BiSb5Se6Te3 [P1, triclinic], neutral v_Se center (site 6 of 6), 30-atom cell by HSE06+D3(BJ) -> computed largest eigenvalue gap in the neighborhood of the Fermi level 0.514 eV, computed gap between the highest occupied and lowest unoccupied levels 0.514 eV
NaAg2BiBr6 [R3, rhombohedral], Pt_Na center, 1 in 4 by GGA-PBEsol (remark: doubtful) -> computed largest eigenvalue gap in the neighborhood of the Fermi level 0.248 eV
MgNiF5 [C2/c, monoclinic], neutral O_i center, 28-atom cell by GW (G0W0@r²SCAN) (remark: not the ground state; doubtful) -> computed largest eigenvalue gap in the neighborhood of the Fermi level 3.317 eV, computed gap between the highest occupied and lowest unoccupied levels 3.317 eV
rutile (titanium dioxide), Ce_Ti center, 1 in 8 by AM05 -> computed largest eigenvalue gap in the neighborhood of the Fermi level 1.807 eV, computed gap between the highest occupied and lowest unoccupied levels 1.807 eV; vs experimental value: undoped TiO2 (P42/mnm): band gap = 2.98 eV (powder, diffuse reflectance)
Cd3HgZnS5 [P1, triclinic], neutral v_Cd center (site 3 of 3), 30-atom cell by r²SCAN+D3(BJ)+SOC -> computed largest eigenvalue gap in the neighborhood of the Fermi level 1.359 eV, computed gap between the highest occupied and lowest unoccupied levels 0.000 eV
Na3LiCa2N2I2 [Fmmm, orthorhombic], Sb_Ca center, 1 in 6 by HSE -> computed largest eigenvalue gap in the neighborhood of the Fermi level 1.179 eV, computed gap between the highest occupied and lowest unoccupied levels 1.179 eV, total spin moment per cell 1 μ_B, largest local spin magnetic moment μ_spin 0.216 μ_B
hexagonal tungsten disilicide [P6222, hexagonal] by r²SCAN0 -> computed largest eigenvalue gap in the neighborhood of the Fermi level 1.217 eV, computed gap between the highest occupied and lowest unoccupied levels 1.217 eV; vs experimental value: WSi2 (hexagonal, P6222): band gap = 0.4 eV (film, thermal gap from intrinsic region above 800 K, metastable phase, sheet resistivity vs temperature)
Mg3Zn4S2Se5 [R3m, rhombohedral], neutral v_Zn center (site 1 of 4), 42-atom cell by HSE (remark: doubtful: the moment doesn't fit the electron count, so bands are partly filled on this k-mesh) -> computed largest eigenvalue gap in the neighborhood of the Fermi level 2.077 eV, computed gap between the highest occupied and lowest unoccupied levels 0.000 eV, total spin moment per cell 1 μ_B, largest local spin magnetic moment μ_spin 0.375 μ_B
Ga14Al2SiAs15 [C2] by HSE -> computed largest eigenvalue gap in the neighborhood of the Fermi level 1.451 eV, computed gap between the highest occupied and lowest unoccupied levels 0.000 eV
ZnInAlTe4 [I-4] by r²SCAN+rVV10 -> computed largest eigenvalue gap in the neighborhood of the Fermi level 1.523 eV, computed gap between the highest occupied and lowest unoccupied levels 1.523 eV
Ca2CdO3 [P-3m1, trigonal] by ωB97X -> computed largest eigenvalue gap in the neighborhood of the Fermi level 8.863 eV, computed gap between the highest occupied and lowest unoccupied levels 8.863 eV
Ba2Ca2PBiO [I4mm] by DD-r²SCANH -> computed largest eigenvalue gap in the neighborhood of the Fermi level 1.231 eV, computed gap between the highest occupied and lowest unoccupied levels 1.231 eV
monoclinic magnesium tungstate, Ag_W center, 1 in 4 by HSE -> computed largest eigenvalue gap in the neighborhood of the Fermi level 1.912 eV, computed gap between the highest occupied and lowest unoccupied levels 1.806 eV, total spin moment per cell 1 μ_B, largest local spin magnetic moment μ_spin 0.667 μ_B; vs experimental value: undoped MgWO4 (wolframite, monoclinic, P2/c): band gap = 4.06 eV
SrCu2O2 [I41/amd, tetragonal], S_O center, 1 in 20 by HSE -> computed largest eigenvalue gap in the neighborhood of the Fermi level 3.141 eV, computed gap between the highest occupied and lowest unoccupied levels 3.141 eV; vs experimental value: undoped SrCu2O2 (I41/amd): band gap = 3.34 eV (polycrystal, spectroscopic ellipsometry)
BaGa2B2O7 [Cmcm, orthorhombic] by HSE -> computed largest eigenvalue gap in the neighborhood of the Fermi level 5.991 eV, computed gap between the highest occupied and lowest unoccupied levels 5.991 eV
MgCd4SeTe4 [Cm], P substituting for Te (site 3 of 4), 1 in 12 by HSE -> computed largest eigenvalue gap in the neighborhood of the Fermi level 1.632 eV, computed gap between the highest occupied and lowest unoccupied levels 0.000 eV